DFT results

formula, space group, case, expt., functional, remark, ω_max(Γ) [1/cm]
Ba2AlNbO6, Fm-3m, +2% uniaxial strain along [111], -, r2SCAN, without LO-TO splitting, 748
NbV3CN3, P3m1, -, -, PET-OMat-S (machine-learned potential), without LO-TO splitting, 727
beta-Cu2HgI4, -, "ε = +3% along [001], all other strain components zero", -, r2SCAN, without LO-TO splitting, 133
NiSnF6, R-3, -, -, PBEsol+U, without LO-TO splitting, 567
Ba3La, P4/mmm, -, -, PBEsol, without LO-TO splitting, 76
BaCuSn, "P-6m2, #187", -, -, PBEsol, without LO-TO splitting, 189
La3YSc2Se3S3, "Cm, #8", -, -, r2SCAN, without LO-TO splitting, 303
Mo2IrRh, "P4/mmm, #123", "(001) biaxial strain, ε = +1.6%", -, HSE06, without LO-TO splitting, 198
TiAuAl, "P-6m2, #187", -, -, HSE06, without LO-TO splitting, 333
In4AsSb3, "P3m1, #156", -, -, LDA, without LO-TO splitting, 211
CaZn2GeSi, I-4m2, -, -, LDA, without LO-TO splitting, 258
ZrCoAs, F-43m, -2.4% biaxial strain in the (001) plane, -, PET-OMat-S (machine-learned potential), without LO-TO splitting, 264
LaBiO4, "C2/c, #15", -, -, PBEsol, without LO-TO splitting, 605
Al4N3Sb, "P3m1, #156", at 3 GPa, -, PET-OMAD-S (machine-learned potential), without LO-TO splitting, 761
Mo8NbW, "P-1, #2", -, -, PET-OMat-S (machine-learned potential), without LO-TO splitting, 261
Ta3Mo2, "I4/mmm, #139", -, -, HSEsol, without LO-TO splitting, 242
Ta3Al5, "Fmm2, #42", -, -, MACE-MPA-0 (machine-learned potential), without LO-TO splitting, 284
Sc2Se3, "Pnma, #62", +4.5% biaxial (001) strain at constant perpendicular cell length, -, HSE06, without LO-TO splitting, 262
Ga2AlAs3, "P-3m1, #164", -, -, GFN1-xTB (tight binding), without LO-TO splitting, 225
L12 Ni3Ge, -, +1.6% strain applied along the [111] axis, -, LDA, without LO-TO splitting, 306
InGaSSe, P63mc, +2.25% shear strain between [1-100] and [0001], -, r2SCAN+D3(BJ), without LO-TO splitting, 312
NbMoN, "P4/nmm, #129", "(001) biaxial strain, ε = -2%", -, HSE06, without LO-TO splitting, 591
ZrTiHfN3, "Imm2, #44", -, -, MACE-MPA-0 (machine-learned potential), without LO-TO splitting, 520
NiWO4, "P2/c, #13", "(001) biaxial strain, ε = +1%", "unstrained NiWO4 (P2/c): highest zone-centre phonon 887 cm⁻¹ (powder, Raman scattering)", SevenNet-0 (machine-learned potential), not the ground state; without LO-TO splitting, 819
AsGaO2S, "P4mm, #99", -, -, SevenNet-l3i5+D3(BJ) (machine-learned potential), without LO-TO splitting, 558
Pd2NiGe4, "R-3m, #166", -, -, PBEsol, without LO-TO splitting, 286
Ta2WMo, "Fm-3m, #225", -, -, PBEsol, without LO-TO splitting, 222
MgSiO3, R3c, -, "MgSiO3 (R-3): highest zone-centre phonon 802 cm⁻¹ (powder, 293 K, Raman spectroscopy)", r2SCAN, without LO-TO splitting, 859
Zr8LiPdAg2, "I4/mmm, #139", shear strain of +3% between the [100] and [001] directions, -, PET-OMat-S (machine-learned potential), without LO-TO splitting, 388
YNiB2, "Amm2, #38", at 4 GPa, -, HISS, without LO-TO splitting, 1083
Sc5Co4Fe, P4/mmm, -, -, r2SCAN, without LO-TO splitting, 303
LaHfGe, P4/nmm, -, -, HSE06, without LO-TO splitting, 171